DFT results

Calculations on chalcopyrite AlCuS2 with DFT (PBEsol) yield a ρ_calc of 3.552 g cm⁻³, a ⟨d_NN⟩ of 2.269 angstrom, a lattice parameter a of 5.258 angstrom, a c of 10.46 angstrom and an average Al-site bond length (4 nearest neighbors) of 2.266 angstrom. Measurements on it find a density of 3.47 g/cm³ (chalcopyrite) and a = 5.323 Å. With DFT (PBEsol), we obtain for tetragonal AsCu2 [P4/nmm] a ρ_calc of 8.148 g cm⁻³, a ⟨d_NN⟩ of 2.448 angstrom, a lattice parameter a of 3.753 angstrom, a c of 5.846 angstrom and an average As-site bond length (9 nearest neighbors) of 2.572 angstrom. As measured, AsCu2 (P4/nmm) has a = 3.788, c = 5.942 Å.